formula & symmetry & system & theory & remark & result & expt. \\
\hline
Mg$_6$S$_3$SeTe$_2$ & #8 & - & DFT-PBEsol & - & formation energy -1.1 eV atom⁻¹ & - \\
FeRhPdMn & #119 & at 9 GPa & PBEsol+SOC & - & D(E) averaged from about 0.2 eV below to about 0.2 eV above E$_F$ 0.807 states/eV per atom; maximum local spin moment 3.095 Bohr magnetons; highest atom-resolved orbital moment m$_L$ in absolute value 0.077 Bohr magnetons & - \\
A15 Cr$_3$Pt & - & +2.25% biaxial strain in the (111) plane & DFT-r2SCAN & - & lattice parameter along the a axis 4.654 angstrom; ρ$_{calc}$ 11.59 g/cm³; ⟨d$_{NN}$⟩ 2.395 angstrom; minimum distance from Pt to its nearest neighbors 2.592 angstrom; first-shell Pt bond distance (max.) 2.612 angstrom; out-of-plane strain ε$_⊥$ for the (111) orientation -2.967 % & unstrained Cr3Pt (Pm-3n): a = 4.712 Å (diffraction) \\
Cs2N2F & C2/m & - & DFT-PBEsol & - & cell volume per atom 25 Å³ per atom & - \\
Bi6S2Te7 & C2/m & -3% biaxial strain in the (100) plane & PET-MAD-S 1.6+D3(BJ) (machine-learned potential) & - & elastic strain energy 10.44 meV per atom; mean biaxial stress (tension positive) -0.845 GPa & - \\
wurtzite CdTe & #186 & - & DFT-r2SCAN & - & reciprocal of the direction-averaged inverse hole effective mass 0.250 mₑ; G$_{Hill}$ 13.68 GPa; Hill-averaged Young's modulus 36.84 GPa; elastic constant C$_{11}$ 59.28 GPa; elastic constant C$_{12}$ 32.77 GPa & CdTe (F-43m): hole mass = 0.72 m_e, shear modulus = 14.2 GPa, Young's modulus = 38.4 GPa \\
Br & #64 & at 4 GPa & HSE06+D3 & - & calculated energy gap 2.6 eV & - \\
Nb$_2$CoAl$_3$ & #166 & - & N12 & - & D(E) averaged from about 0.2 eV below to about 0.2 eV above E$_F$ 0.777 states/eV per atom; G$_{Hill}$ 136.2 GPa; Hill-averaged Young's modulus 326.1 GPa; elastic constant C$_{11}$ 364.1 GPa; elastic constant C$_{12}$ 55.24 GPa; elastic constant C$_{13}$ 110.2 GPa & - \\
ordered Sn$_{0.8}$Ge$_{0.2}$Te & #166 & - & PET-OMat-S (machine-learned potential) & - & softest optical mode frequency at q = 0 (negative if unstable) -52.92 cm-1 & - \\
alpha-rhombohedral B & - & +0.8% biaxial strain in the (11-20) plane & DFT-HSE06 & - & out-of-plane strain ε$_⊥$ for the (11$\bar{2}$0) orientation -0.232 % & - \\
Ag$_2$SiSe$_3$ & #14 & - & HSEsol & - & calculated energy gap 1.6 eV & - \\
Ag2SiSeTe2 & Cmc21 & +0.8% biaxial strain in the (100) plane & DFT-r2SCAN & - & electron effective mass 0.12 mₑ & - \\
AgVS$_2$ & #160 & - & DFT-PBEsol & - & calculated energy gap 0.0 eV & - \\
CsNaZnS2 & C2/c & - & DFT-PBEsol & - & cell volume per atom 26 Å³ per atom & - \\
LiSnNO & Pmmn & - & DFT (LDA) & - & electron effective mass 0.25 mₑ & - \\
K3MnCl5 & I4/mcm & - & HISS & - & elastic constant C$_{33}$ 23.62 GPa; elastic constant C$_{44}$ 9.57 GPa; maximum local spin moment 4.497 Bohr magnetons; Voigt-Reuss-Hill Poisson ratio ν$_{VRH}$ 0.272; longitudinal wave velocity of the polycrystalline aggregate 3.286 km s⁻¹; S-wave velocity of the polycrystalline material 1.840 km s⁻¹ & - \\
LaCu6As2 & P4/mmm & - & DFT-r2SCAN & - & lattice parameter along the a axis 3.998 angstrom; unit-cell parameter c 8.748 angstrom; ρ$_{calc}$ 7.955 g/cm³; ⟨d$_{NN}$⟩ 2.530 angstrom & - \\
GaAl6NP6 & Cm & - & DFT-PBEsol & - & reciprocal of the direction-averaged inverse hole effective mass 0.438 mₑ & - \\
TaGe & #194 & - & DFT (LDA) & doubtful & average electron speed at the Fermi level 3.804 10⁵ m/s & - \\
β-cristobalite SiO$_2$ & #227 & - & DFT-PBEsol & - & cell volume per atom 17 Å³ per atom & volume = 15.04 Å³/atom (diffraction) \\
Cr$_7$Ga$_3$ & #12 & +1.5% uniaxial strain along [010] & DFT-PBEsol & doubtful & D(E) averaged from about 0.2 eV below to about 0.2 eV above E$_F$ 0.504 states/eV per atom; spin polarisation near the Fermi level -17.66 %; maximum local spin moment 1.900 Bohr magnetons; elastic strain energy 1.499 meV per atom; applied uniaxial stress (σ > 0 for tension) 2.776 GPa & - \\
Pd$_5$CuAg$_4$ & #123 & on the lattice of Pd5CuIn4 & DFT-r2SCAN & - & ⟨d$_{NN}$⟩ 2.771 angstrom; mean first-shell distance at the Ag site 2.923 angstrom & - \\
Pt$_2$CuAl$_4$ & #139 & - & DFT-PBEsol & doubtful & elastic constant C$_{12}$ 53.18 GPa & - \\
Hf5In3 & Cmmm & - & DFT-HSE06 & - & D(E) averaged from about 0.2 eV below to about 0.2 eV above E$_F$ 0.573 states/eV per atom & - \\